First-principles data

Within PET-OMat-S (machine-learned potential), cubic Ta₃NbFe₄Co₄Ga₄ (P4̄3m, #215) (at 4 GPa) is found to have an average volume per atom of 12.8 Å^3/atom.
Within BLYP, Hf4GaS8 (F-43m) is found to have an average volume per atom of 24.6 Å^3/atom.
hexagonal CoTiAl₆ (P6̄m2, #187) was studied in EAM (force field) (remark: doubtful: it relaxed to a cell whose proportions differ from the given one's by over 8%), where its average volume per atom equals 18.2 Å^3/atom.
Within DFT-PBEsol, rock-salt YSe (Fm-3m) (at 4.5 GPa) is found to have an average volume per atom of 22.0 Å^3/atom. When YSe (Fm-3m) at ambient pressure is measured, the volume is 23.76 Å³/atom (diffraction).
Within SevenNet-l3i5 (machine-learned potential), rhombohedral InAsF₆ (R3̄, #148) is found to have an average volume per atom of 16.4 Å^3/atom.
cubic Se (Pm3̄m, #221) (at 1.5 GPa) was studied in r2SCAN-L, where its average volume per atom equals 22.3 Å^3/atom. Measurements on Se (P21/c) at ambient pressure find a volume of 28.47 Å³/atom (173 K, diffraction).
orthorhombic Mn₂IrCo₂PdAl₂ (Imma, #74) was studied in DFT-PBEsol, where its average volume per atom equals 12.6 Å^3/atom.
Within DFT-r2SCAN, tetragonal BaMoS₄ (I4₁/a, #88) ((001)-plane biaxial strain: +2.4%) is found to have an average volume per atom of 29.2 Å^3/atom.
tetragonal HgGaSe₂ (I4/mcm, #140) (at 2 GPa) was studied in DFT-PBEsol, where its average volume per atom equals 22.0 Å^3/atom.
Within optB88-vdW, cubic CdO (Fm3̄m, #225) (-4.5% uniaxial strain parallel to [001]) is found to have an average volume per atom of 13.3 Å^3/atom. Experimentally, unstrained CdO (Fm-3m) has a volume of 12.95 Å³/atom (diffraction).
monoclinic LiFeI₄ (P2/m, #10) (spins antiparallel between neighbouring (001) planes) was studied in r2SCAN+rVV10, where its average volume per atom equals 32.0 Å^3/atom.
orthorhombic MoPSb (Cmc2₁, #36) ((100)-plane biaxial strain: -0.8%) was studied in DFT-r2SCAN, where its average volume per atom equals 17.8 Å^3/atom.
Within HSE06+D3, rhombohedral LaClAt₂ (R3m, #160) ((0001)-plane biaxial strain: +3%) is found to have an average volume per atom of 41.2 Å^3/atom.
tetragonal VNbWRu₃ (P4mm, #99) ((001)-plane biaxial strain: +1.6%) was studied in DFT-r2SCAN, where its average volume per atom equals 15.0 Å^3/atom.
monoclinic C₂N₂Se₄ (P2₁/c, #14) was studied in PET-MAD-S 1.6+D3(BJ) (machine-learned potential), where its average volume per atom equals 24.0 Å^3/atom.
Sr3TiFe2O9 (P4/mmm) (+0.8% uniaxial strain along [110]) was studied in DFT-PBEsol, where its average volume per atom equals 11.2 Å^3/atom.
cubic PtSbS (P2₁3, #198) was studied in BEEF-vdW, where its average volume per atom equals 21.1 Å^3/atom.
trigonal SrRu₂S₆ (P3̄1m, #162) was studied in vdW-DF3-opt1, where its average volume per atom equals 18.9 Å^3/atom.
monoclinic RuFeP₄ (P2/m, #10) ((001)-plane biaxial strain: +1%) was studied in rMS-RPBEl, where its average volume per atom equals 13.8 Å^3/atom.
monoclinic ordered Ag₄Al₁.₅Ga₁.₅ (Pm, #6) (Pm configuration, 29% heteroatomic pairs) was studied in PET-OMat-S (machine-learned potential), where its average volume per atom equals 17.4 Å^3/atom.
Within DFT-r2SCAN, orthorhombic FeSi₂ (Cmce, #64) ((010)-plane biaxial strain: -3%) is found to have an average volume per atom of 11.7 Å^3/atom. When unstrained FeSi2 (Cmce) is measured, the volume is 12.54 Å³/atom (diffraction).
rhombohedral TaCr₃S₈ (R3̄m, #166) (spin-parallel state) was studied in DFT (LDA), where its average volume per atom equals 16.6 Å^3/atom.
In2Ti2O7 (C2/m) (+1% biaxial strain in the (001) plane) was studied in DFT-HSE06, where its average volume per atom equals 13.8 Å^3/atom.
Within DFT-r2SCAN, β-quartz SiO₂ is found to have an average volume per atom of 13.7 Å^3/atom. In the lab, it shows a volume of 13.23 Å³/atom (diffraction).